{"formula": "SrAu4Cd2", "sg": "I4/mmm, No. 139", "xc": "r2SCAN", "remark": "metallic, and in good metals electrons carry most of the heat", "κ_e (Wiedemann–Franz, 300 K) [W/mK]": 53, "bulk modulus divided by modulus of rigidity": 3.59, "speed of longitudinal sound waves [km/s]": 3.11, "shear sound velocity [km/s]": 1.40, "average speed of sound [km/s]": 1.58, "Debye temperature [K]": 170, "minimum lattice thermal conductivity [W/mK]": 0.43}
{"formula": "Zr4AlC2S", "sg": "P-6m2, No. 187", "xc": "r2SCAN", "remark": "metallic, and in good metals electrons carry most of the heat", "κ_e (Wiedemann–Franz, 300 K) [W/mK]": 27, "bulk modulus divided by modulus of rigidity": 1.33, "speed of longitudinal sound waves [km/s]": 7.21, "shear sound velocity [km/s]": 4.42, "average speed of sound [km/s]": 4.88, "Debye temperature [K]": 571, "minimum lattice thermal conductivity [W/mK]": 1.4}
{"formula": "LiPtAl2", "sg": "Fm-3m, No. 225", "xc": "r2SCAN", "remark": "metallic, and in good metals electrons carry most of the heat", "κ_e (Wiedemann–Franz, 300 K) [W/mK]": 120, "bulk modulus divided by modulus of rigidity": 1.98, "speed of longitudinal sound waves [km/s]": 5.45, "shear sound velocity [km/s]": 3.00, "average speed of sound [km/s]": 3.34, "Debye temperature [K]": 414, "minimum lattice thermal conductivity [W/mK]": 1.1}
{"formula": "Pd2AuIn", "sg": "P4/mmm, No. 123", "xc": "r2SCAN", "remark": "metallic, and in good metals electrons carry most of the heat", "κ_e (Wiedemann–Franz, 300 K) [W/mK]": 71, "bulk modulus divided by modulus of rigidity": 2.74, "speed of longitudinal sound waves [km/s]": 4.18, "shear sound velocity [km/s]": 2.07, "average speed of sound [km/s]": 2.32, "Debye temperature [K]": 271, "minimum lattice thermal conductivity [W/mK]": 0.71}
{"formula": "Sr2AgSn3", "sg": "Cm, No. 8", "xc": "r2SCAN", "remark": "metallic, and in good metals electrons carry most of the heat", "κ_e at 300 K (Wiedemann–Franz, PBEsol) [W/mK]": 5.1, "bulk modulus divided by modulus of rigidity": 3.26, "speed of longitudinal sound waves [km/s]": 3.18, "shear sound velocity [km/s]": 1.48, "average speed of sound [km/s]": 1.67, "Debye temperature [K]": 162, "minimum lattice thermal conductivity [W/mK]": 0.36}
{"formula": "beta-brass (CuZn)", "sg": "Pm-3m", "xc": "r2SCAN", "remark": "metallic, and in good metals electrons carry most of the heat", "κ_e (Wiedemann–Franz, 300 K) [W/mK]": 190, "bulk modulus divided by modulus of rigidity": 3.39, "speed of longitudinal sound waves [km/s]": 4.69, "shear sound velocity [km/s]": 2.16, "average speed of sound [km/s]": 2.43, "Debye temperature [K]": 313, "minimum lattice thermal conductivity [W/mK]": 0.93, "observed": "Debye temperature = 299 K"}
{"formula": "IrAl5", "sg": "I4/mcm, No. 140", "xc": "r2SCAN", "remark": "metallic, and in good metals electrons carry most of the heat", "κ_e (Wiedemann–Franz, 300 K) [W/mK]": 13, "bulk modulus divided by modulus of rigidity": 2.10, "speed of longitudinal sound waves [km/s]": 5.98, "shear sound velocity [km/s]": 3.23, "average speed of sound [km/s]": 3.60, "Debye temperature [K]": 420, "minimum lattice thermal conductivity [W/mK]": 1.1}
{"formula": "Ti6Ge2Si", "sg": "P-62m", "xc": "r2SCAN", "remark": "metallic, and in good metals electrons carry most of the heat", "κ_e at 300 K (Wiedemann–Franz, PBEsol) [W/mK]": 26, "bulk modulus divided by modulus of rigidity": 1.70, "speed of longitudinal sound waves [km/s]": 6.93, "shear sound velocity [km/s]": 3.98, "average speed of sound [km/s]": 4.42, "Debye temperature [K]": 521, "minimum lattice thermal conductivity [W/mK]": 1.3}
{"formula": "Rh3Pt", "sg": "Pm-3m", "xc": "r2SCAN", "remark": "metallic, and in good metals electrons carry most of the heat", "κ_e (Wiedemann–Franz, 300 K) [W/mK]": 120, "bulk modulus divided by modulus of rigidity": 1.98, "speed of longitudinal sound waves [km/s]": 5.63, "shear sound velocity [km/s]": 3.09, "average speed of sound [km/s]": 3.45, "Debye temperature [K]": 425, "minimum lattice thermal conductivity [W/mK]": 1.1}
{"formula": "TaN", "sg": "P-62m, No. 189", "xc": "r2SCAN", "remark": "metallic, and in good metals electrons carry most of the heat", "κ_e (Wiedemann–Franz, 300 K) [W/mK]": 64, "bulk modulus divided by modulus of rigidity": 1.64, "speed of longitudinal sound waves [km/s]": 6.45, "shear sound velocity [km/s]": 3.74, "average speed of sound [km/s]": 4.15, "Debye temperature [K]": 550, "minimum lattice thermal conductivity [W/mK]": 1.5}
{"formula": "YPd", "sg": "Pnma", "xc": "r2SCAN", "remark": "metallic, and in good metals electrons carry most of the heat", "κ_e (Wiedemann–Franz, 300 K) [W/mK]": 27, "bulk modulus divided by modulus of rigidity": 3.20, "speed of longitudinal sound waves [km/s]": 4.17, "shear sound velocity [km/s]": 1.96, "average speed of sound [km/s]": 2.21, "Debye temperature [K]": 234, "minimum lattice thermal conductivity [W/mK]": 0.57}
{"formula": "SrPdCd2", "sg": "Cmcm, No. 63", "xc": "r2SCAN", "remark": "metallic, and in good metals electrons carry most of the heat", "κ_e (Wiedemann–Franz, 300 K) [W/mK]": 33, "bulk modulus divided by modulus of rigidity": 2.49, "speed of longitudinal sound waves [km/s]": 3.24, "shear sound velocity [km/s]": 1.66, "average speed of sound [km/s]": 1.86, "Debye temperature [K]": 192, "minimum lattice thermal conductivity [W/mK]": 0.44}
{"formula": "MgRuZn", "sg": "Imma, No. 74", "xc": "r2SCAN", "remark": "metallic, and in good metals electrons carry most of the heat", "κ_e (Wiedemann–Franz, 300 K) [W/mK]": 45, "bulk modulus divided by modulus of rigidity": 2.20, "speed of longitudinal sound waves [km/s]": 5.55, "shear sound velocity [km/s]": 2.95, "average speed of sound [km/s]": 3.30, "Debye temperature [K]": 393, "minimum lattice thermal conductivity [W/mK]": 1.0}
{"formula": "Ti3Zn", "sg": "Pm-3n, No. 223", "xc": "r2SCAN", "remark": "metallic, and in good metals electrons carry most of the heat", "κ_e (Wiedemann–Franz, 300 K) [W/mK]": 13, "bulk modulus divided by modulus of rigidity": 1.69, "speed of longitudinal sound waves [km/s]": 6.15, "shear sound velocity [km/s]": 3.53, "average speed of sound [km/s]": 3.92, "Debye temperature [K]": 464, "minimum lattice thermal conductivity [W/mK]": 1.2}
{"formula": "Pt4B3", "sg": "C2/c", "xc": "r2SCAN", "remark": "metallic, and in good metals electrons carry most of the heat", "κ_e (Wiedemann–Franz, 300 K) [W/mK]": 24, "bulk modulus divided by modulus of rigidity": 7.13, "speed of longitudinal sound waves [km/s]": 4.25, "shear sound velocity [km/s]": 1.46, "average speed of sound [km/s]": 1.66, "Debye temperature [K]": 213, "minimum lattice thermal conductivity [W/mK]": 0.74}
{"formula": "LaPtGe2", "sg": "Cmcm, No. 63", "xc": "r2SCAN", "remark": "metallic, and in good metals electrons carry most of the heat", "κ_e (Wiedemann–Franz, 300 K) [W/mK]": 25, "bulk modulus divided by modulus of rigidity": 2.21, "speed of longitudinal sound waves [km/s]": 4.26, "shear sound velocity [km/s]": 2.26, "average speed of sound [km/s]": 2.53, "Debye temperature [K]": 272, "minimum lattice thermal conductivity [W/mK]": 0.64}
{"formula": "La2SbTe", "sg": "R-3m", "xc": "r2SCAN+rVV10", "remark": "metallic, and in good metals electrons carry most of the heat", "charge-carrier thermal conductivity LσT at 300 K calculated with r²SCAN [W/mK]": 33, "bulk modulus divided by modulus of rigidity": 1.86, "speed of longitudinal sound waves [km/s]": 3.98, "shear sound velocity [km/s]": 2.23, "average speed of sound [km/s]": 2.48, "Debye temperature [K]": 227, "minimum lattice thermal conductivity [W/mK]": 0.44}
{"formula": "monoclinic V6C5", "sg": "C2/m", "xc": "r2SCAN", "remark": "metallic, and in good metals electrons carry most of the heat", "κ_e (Wiedemann–Franz, 300 K) [W/mK]": 24, "bulk modulus divided by modulus of rigidity": 1.34, "speed of longitudinal sound waves [km/s]": 9.32, "shear sound velocity [km/s]": 5.70, "average speed of sound [km/s]": 6.29, "Debye temperature [K]": 878, "minimum lattice thermal conductivity [W/mK]": 2.5}
{"formula": "Ta2Ru", "sg": "P-3m1, No. 164", "xc": "r2SCAN", "remark": "metallic, and in good metals electrons carry most of the heat", "κ_e (Wiedemann–Franz, 300 K) [W/mK]": 60, "bulk modulus divided by modulus of rigidity": 2.23, "speed of longitudinal sound waves [km/s]": 5.05, "shear sound velocity [km/s]": 2.67, "average speed of sound [km/s]": 2.99, "Debye temperature [K]": 351, "minimum lattice thermal conductivity [W/mK]": 0.90}
{"formula": "ZrNi2P2", "sg": "I4/mmm, No. 139", "xc": "r2SCAN", "remark": "metallic, and in good metals electrons carry most of the heat", "κ_e (Wiedemann–Franz, 300 K) [W/mK]": 17, "bulk modulus divided by modulus of rigidity": 2.91, "speed of longitudinal sound waves [km/s]": 6.29, "shear sound velocity [km/s]": 3.05, "average speed of sound [km/s]": 3.43, "Debye temperature [K]": 435, "minimum lattice thermal conductivity [W/mK]": 1.3}
{"formula": "TaGa2Al", "sg": "I4/mmm, No. 139", "xc": "r2SCAN", "remark": "metallic, and in good metals electrons carry most of the heat", "κ_e at 300 K (Wiedemann–Franz, PBEsol) [W/mK]": 24, "bulk modulus divided by modulus of rigidity": 1.40, "speed of longitudinal sound waves [km/s]": 5.44, "shear sound velocity [km/s]": 3.30, "average speed of sound [km/s]": 3.64, "Debye temperature [K]": 435, "minimum lattice thermal conductivity [W/mK]": 1.1}
{"formula": "IrPtCuGa", "sg": "F-43m, No. 216", "xc": "r2SCAN", "remark": "metallic, and in good metals electrons carry most of the heat", "κ_e (Wiedemann–Franz, 300 K) [W/mK]": 150, "bulk modulus divided by modulus of rigidity": 3.28, "speed of longitudinal sound waves [km/s]": 4.56, "shear sound velocity [km/s]": 2.12, "average speed of sound [km/s]": 2.39, "Debye temperature [K]": 298, "minimum lattice thermal conductivity [W/mK]": 0.86}
{"formula": "CaPd2P2", "sg": "I4/mmm, No. 139", "xc": "r2SCAN", "remark": "metallic, and in good metals electrons carry most of the heat", "κ_e (Wiedemann–Franz, 300 K) [W/mK]": 36, "bulk modulus divided by modulus of rigidity": 2.38, "speed of longitudinal sound waves [km/s]": 5.50, "shear sound velocity [km/s]": 2.86, "average speed of sound [km/s]": 3.20, "Debye temperature [K]": 373, "minimum lattice thermal conductivity [W/mK]": 0.96, "observed": "Debye temperature = 278 K (single crystal, calorimetric, relaxation calorimetry)"}
{"formula": "Hf2Zn", "sg": "I4/mmm", "xc": "r2SCAN", "remark": "metallic, and in good metals electrons carry most of the heat", "κ_e (Wiedemann–Franz, 300 K) [W/mK]": 23, "bulk modulus divided by modulus of rigidity": 1.81, "speed of longitudinal sound waves [km/s]": 4.14, "shear sound velocity [km/s]": 2.33, "average speed of sound [km/s]": 2.60, "Debye temperature [K]": 287, "minimum lattice thermal conductivity [W/mK]": 0.68}
{"formula": "Sr2PdIn3", "sg": "Cm, No. 8", "xc": "r2SCAN", "remark": "metallic, and in good metals electrons carry most of the heat", "κ_e (Wiedemann–Franz, 300 K) [W/mK]": 24, "bulk modulus divided by modulus of rigidity": 2.15, "speed of longitudinal sound waves [km/s]": 3.45, "shear sound velocity [km/s]": 1.85, "average speed of sound [km/s]": 2.07, "Debye temperature [K]": 203, "minimum lattice thermal conductivity [W/mK]": 0.43}
{"formula": "NiPdIn2", "sg": "P4/mmm, No. 123", "xc": "r2SCAN", "remark": "metallic, and in good metals electrons carry most of the heat", "κ_e (Wiedemann–Franz, 300 K) [W/mK]": 75, "bulk modulus divided by modulus of rigidity": 3.35, "speed of longitudinal sound waves [km/s]": 4.34, "shear sound velocity [km/s]": 2.01, "average speed of sound [km/s]": 2.26, "Debye temperature [K]": 265, "minimum lattice thermal conductivity [W/mK]": 0.72}
{"formula": "IrPdB", "sg": "Fdd2, No. 43", "xc": "r2SCAN", "remark": "metallic, and in good metals electrons carry most of the heat", "κ_e (Wiedemann–Franz, 300 K) [W/mK]": 20, "bulk modulus divided by modulus of rigidity": 3.26, "speed of longitudinal sound waves [km/s]": 5.03, "shear sound velocity [km/s]": 2.35, "average speed of sound [km/s]": 2.65, "Debye temperature [K]": 340, "minimum lattice thermal conductivity [W/mK]": 1.0}
{"formula": "NdNiP", "sg": "P63/mmc, No. 194", "xc": "r2SCAN", "remark": "metallic, and in good metals electrons carry most of the heat", "κ_e (Wiedemann–Franz, 300 K) [W/mK]": 15, "bulk modulus divided by modulus of rigidity": 2.11, "speed of longitudinal sound waves [km/s]": 5.31, "shear sound velocity [km/s]": 2.86, "average speed of sound [km/s]": 3.19, "Debye temperature [K]": 361, "minimum lattice thermal conductivity [W/mK]": 0.88}
{"formula": "Ni2Pd2GeSi", "sg": "P4mm, No. 99", "xc": "r2SCAN", "remark": "metallic, and in good metals electrons carry most of the heat", "κ_e (Wiedemann–Franz, 300 K) [W/mK]": 68, "bulk modulus divided by modulus of rigidity": 2.77, "speed of longitudinal sound waves [km/s]": 5.50, "shear sound velocity [km/s]": 2.72, "average speed of sound [km/s]": 3.05, "Debye temperature [K]": 386, "minimum lattice thermal conductivity [W/mK]": 1.1}
{"formula": "YCoSi2", "sg": "Cmcm, No. 63", "xc": "r2SCAN", "remark": "metallic, and in good metals electrons carry most of the heat", "κ_e (Wiedemann–Franz, 300 K) [W/mK]": 30, "bulk modulus divided by modulus of rigidity": 2.04, "speed of longitudinal sound waves [km/s]": 6.46, "shear sound velocity [km/s]": 3.51, "average speed of sound [km/s]": 3.92, "Debye temperature [K]": 462, "minimum lattice thermal conductivity [W/mK]": 1.2}
{"formula": "BaZn2GeSi", "sg": "I4mm, No. 107", "xc": "r2SCAN", "remark": "metallic, and in good metals electrons carry most of the heat", "κ_e at 300 K (Wiedemann–Franz, PBEsol) [W/mK]": 26, "bulk modulus divided by modulus of rigidity": 1.40, "speed of longitudinal sound waves [km/s]": 4.61, "shear sound velocity [km/s]": 2.79, "average speed of sound [km/s]": 3.08, "Debye temperature [K]": 333, "minimum lattice thermal conductivity [W/mK]": 0.74}
{"formula": "Pd4CuIn3", "sg": "P4/mmm, No. 123", "xc": "r2SCAN", "remark": "metallic, and in good metals electrons carry most of the heat", "κ_e (Wiedemann–Franz, 300 K) [W/mK]": 85, "bulk modulus divided by modulus of rigidity": 4.29, "speed of longitudinal sound waves [km/s]": 4.20, "shear sound velocity [km/s]": 1.77, "average speed of sound [km/s]": 2.00, "Debye temperature [K]": 235, "minimum lattice thermal conductivity [W/mK]": 0.67}